crystal  space group  case  lab value  functional  remark  result
Pb(OH)2  Pna21  gap: HSE06, wavelength: 589, thickness: 500  Pb(OH)2 (orthorhombic, Pca21): refractive index = 2.229 (at 589 nm)  r2SCAN+rVV10 with independent particles and HSE06's gap, at long wavelengths  -  n(0) (IPA) 1.98; static birefringence Δn (IPA) 0.018
RbMn4S4Cl  Cmmm  -  -  PBE  -  magnetic moment per atom 0.00 μB per atom
KNiIO6  P312  -  -  PBE  -  calculated density 3.93 g cm⁻³; E_coh 3.59 eV atom⁻¹
Co3Ge  P63/mmc  -  -  r2SCAN  -  calculated density 9.17 g cm⁻³; energy above the convex hull of competing phases 117 meV/atom; E_coh 4.45 eV atom⁻¹; DOS at EF 0.87 per eV per atom
Bi2MgFeO6  R3  -  -  r2SCAN+U  -  highest magnetic moment on any atom 3.92 μB; μ0M 0.00 T; energetic preference for ferromagnetism over the lowest-lying alternative ordering -1 meV per magnetic atom
K4MgCr2F11  P42/mmc  -  -  r2SCAN+U  -  highest magnetic moment on any atom 3.05 μB; μ0M 0.00 T; energetic preference for ferromagnetism over the lowest-lying alternative ordering -4.9 meV per magnetic atom
Be2PtS3  P-4m2  -  -  r2SCAN  -  formation energy per atom -0.99 eV atom⁻¹
Li2AgO2  C2/m  -  -  r2SCAN  -  formation energy per atom -1.24 eV atom⁻¹
CrRu2O6  P42/mnm  -  -  PBEsol  -  highest magnetic moment on any atom 1.44 μB; μ0M 0.00 T; absolute spin polarisation at the Fermi level 0.0 %; energetic preference for ferromagnetism over the lowest-lying alternative ordering -17 meV per magnetic atom
AuSn2P2  R-3m  -  -  r2SCAN  -  calculated density 7.23 g cm⁻³; energy above the convex hull of competing phases 71 meV/atom; E_coh 3.37 eV atom⁻¹; DOS at EF 0.33 per eV per atom
trirutile-type Li2TiF6  -  -  -  r2SCAN  -  bulk modulus K 57 GPa
orthorhombic YF3  Pnma  -  density = 5.069 g/cm³ (orthorhombic YF3 type, X-ray density, X-ray diffraction)  r2SCAN0  -  computed smallest direct gap 11.64 eV; calculated density 5.13 g cm⁻³; energy above the convex hull of competing phases -1101 meV/atom
chalcopyrite LiGaTe2  I-42d  -  band gap = 2.41 eV  HSE06  -  computed bandgap energy 2.50 eV
Cs2PtAs2  Cmcm  -  -  HSE06 with spin-orbit coupling  -  computed bandgap energy 1.52 eV
Rb2PbBr6  Fm-3m  -  -  PBE  -  magnetic moment per atom 0.00 μB per atom
Cs4SnSeCl4  C2/m  -  -  HSE06  -  computed bandgap energy 2.16 eV
IrTeI  P3m1  -  -  rev-vdW-DF2  -  formation energy per atom -0.12 eV atom⁻¹
RhNbO4  Cmm2  -  -  r2SCAN  -  calculated density 6.42 g cm⁻³; E_coh 5.91 eV atom⁻¹; DOS at EF 0.033 per eV per atom
NdScSe3  Pnma  -  -  PBE  4f levels left out  computed smallest direct gap 1.44 eV
LiTiTe2  P-3m1  -  -  PBE  -  highest magnetic moment on any atom 0.77 μB; μ0M 0.11 T; absolute spin polarisation at the Fermi level 32 %; energetic preference for ferromagnetism over the lowest-lying alternative ordering 3 meV per magnetic atom
RuP4  C2221  -  RuP4 (P-1): volume = 15.44 Å³/atom (diffraction)  r2SCAN+rVV10  -  atomic volume 15.4 Å^3/atom
ZrIr  Pnma  -  -  PBE  -  shear modulus μ 53.3 GPa; Young's modulus 145 GPa
Li3B3N4  Pbcm  -  -  r2SCANh  -  atomic volume 8.4 Å^3/atom
Mn2F5  C2/m  -  -  PBE+U  -  computed bandgap energy 1.26 eV
MnB3  P-6m2  -  -  r2SCAN  -  atomic volume 7.3 Å^3/atom
RbBaGdH6  P-62m  -  -  r2SCAN  -  formation energy per atom -0.54 eV atom⁻¹
Ba3(AsO4)2  R-3m  -  density = 5.6 g/cm³ (trigonal)  PBEsol  -  calculated density 5.69 g cm⁻³
Hg2ScBr5  C2/m  -  -  r2SCAN+rVV10  -  calculated density 5.85 g cm⁻³; E_coh 2.85 eV atom⁻¹
RbPbCl3  Cmmm  -  -  r2SCAN+rVV10  -  formation energy per atom -1.73 eV atom⁻¹
RbCoO2  Pna21  transition: Néel  -  r2SCAN+U fit to orders, Monte Carlo  -  Néel temperature TN from a fit to the energies of magnetic orderings 664 K
Sc3MnCo4  Im-3m  -  -  r2SCAN  -  formation energy per atom -0.24 eV atom⁻¹
CsNaMoO4  Pna21  -  -  r2SCANh  -  atomic volume 21.2 Å^3/atom